formula	symmetry	system	theory	remark	result	experiment
Au2CdSiTe4	I-42m, No. 121	-	r2SCAN meta-GGA	-	crystallographic density Dx 7.018 g cm⁻³; mean nearest-neighbour (NN) spacing 2.642 Å; lattice constant a 6.327 Å; unit-cell parameter c 12.35 Å; ⟨dNN⟩ (Cd site, 4-fold coordination) 2.875 Å	-
Ni2Li	P-3m1, No. 164	-	r²SCAN+rVV10	-	volume 10.9 Å3/atom	-
ScInO3	Pna21, No. 33	-	r2SCAN meta-GGA	-	max. Γ phonon freq. (computed cell) 631.1 cm⁻¹	-
Cd2Sc3InO8	R-3m, No. 166	(0001) biaxial strain, ε∥ = -3.6%, ε⊥ = 0	DFT (PBEsol)	without LO-TO splitting	ω_max(Γ) 677 cm⁻¹	-
BaMgZrSe4	P4/nbm, No. 125	-	r2SCAN meta-GGA	-	E_f -1.70 eV per atom	-
AlGaSnI6	R3	-	PET-OMat-S+D3(BJ) (machine-learned potential)	-	volume 39.6 Å3/atom	-
Mo6PtCu	Pm-3, No. 200	-	DFT (PBEsol)	without LO-TO splitting	ω_max(Γ) 271 cm⁻¹	-
AlBP2	Pmn21, No. 31	uniaxial strain ∥ [100]: +2.25%	DFT (PBEsol)	-	volume 15.8 Å3/atom	-
AlSeH	P1, No. 1	-	optB88-vdW	-	volume 21.7 Å3/atom	-
Rh2PtSn	P4/mmm, No. 123	-	PET-OMat-S (machine-learned potential)	-	volume 15.9 Å3/atom	-
LiLa2CuO2Se2	P-4m2	on the lattice of LiLa2CuO2S2	DD-PBE0	-	calculated bandgap energy 3.15 eV	-
PbSnSSe	Cm, No. 8	-	r2SCAN meta-GGA	-	lowest Γ-point phonon frequency excluding acoustic modes (imaginary reported as negative) 36.33 cm⁻¹	-
Ta3IrGa5	P-62m, No. 189	-	r²SCAN+SOC	-	volume 15.7 Å3/atom	-
Ru2ZnP	P4/mmm, No. 123	-	HISS	-	calculated bandgap energy 0.00 eV	-
wurtzite gallium nitride	-	-	HSE06+BSE	-	n at 589 nm including e–h interaction 2.492	refractive index = 2.4 (hexagonal)
Y2Rh6BC	Fm-3m, No. 225	-	DFT (PBEsol)	-	lowest Γ-point phonon frequency excluding acoustic modes (imaginary reported as negative) 102.8 cm⁻¹	-
YCuO3	R-3c, No. 167	-	HSE06 hybrid DFT	-	volume 10.6 Å3/atom	-
MoCu	P63/mmc, No. 194	-	r2SCAN meta-GGA	-	N(E) within ~0.2 eV of EF 1.140 states/eV per atom; mean Fermi velocity ⟨vF⟩ 2.695 10⁵ m/s; free-carrier plasma energy averaged over all directions 4.531 eV; in-plane Drude plasma frequency 4.565 eV; Drude plasma energy ħω_p along the c axis 4.462 eV; direction-averaged resistivity scaling figure of merit (ρ0λ) 7.986 10⁻¹⁶ Ω m²	-
Nb4N5	I4/m	-	r2SCAN meta-GGA	-	N(E) within ~0.2 eV of EF 0.203 states/eV per atom	-
ZrBiSe	Immm, No. 71	cell parameters taken from ZrSbSe	r2SCAN meta-GGA	-	lowest Γ-point phonon frequency excluding acoustic modes (imaginary reported as negative) 45.49 cm⁻¹	-
CsCuCdTe2	Cmme, No. 67	-	DFT (PBEsol)	-	lowest Γ-point phonon frequency excluding acoustic modes (imaginary reported as negative) -57.29 cm⁻¹; average high-frequency dielectric constant 6.564; zero-frequency electronic refractive index (directional average) 2.562	-
RbRhTe2	R-3m, No. 166	-	r2SCAN meta-GGA	-	crystallographic density Dx 6.237 g cm⁻³; mean nearest-neighbour (NN) spacing 2.934 Å; lattice constant a 4.131 Å; unit-cell parameter c 23.98 Å; ⟨dNN⟩ (Rb site, 6-fold coordination) 3.612 Å	-
Ba2CdC3N6	C2/m, No. 12	-	DFT-LDA	-	electron band mass 0.67 m0	-
NaKCd2As2	P4mm, No. 99	-	DFT (PBEsol)	-	E_f -0.36 eV per atom	-
HfSnGe2O8	Pmmm, No. 47	-	DFT (PBEsol)	-	bulk modulus B0 217 GPa	-
YO2	Immm, No. 71	-	PET-MAD-S 1.6 (machine-learned potential)	-	volume 13.6 Å3/atom	YO2 (P21/c): volume = 17.16 Å³/atom (diffraction)
BaBeSnO4	Cm, No. 8	-	DFT (PBEsol)	-	volume 15.8 Å3/atom	-
Y2ZrRh3	P-3m1	-	PET-OMat-S (machine-learned potential)	-	lowest Γ-point phonon frequency excluding acoustic modes (imaginary reported as negative) 79.53 cm⁻¹	-
Mg2HfTiO6	R3, No. 146	uniaxial strain ∥ [0001]: -1.5%	DFT (PBEsol)	-	volume 10.6 Å3/atom	-
CaMg2NP	P4/mmm, No. 123	-	r2SCAN meta-GGA	-	volume 16.5 Å3/atom	-
Ta2Nb2Co	I4/mmm	-	PET-OMat-S (machine-learned potential)	-	volume 16.7 Å3/atom	-
La5ScRh2Zn4	I4mm, No. 107	-	WC	-	N(E) within ~0.4 eV of EF 0.905 states/eV per atom	-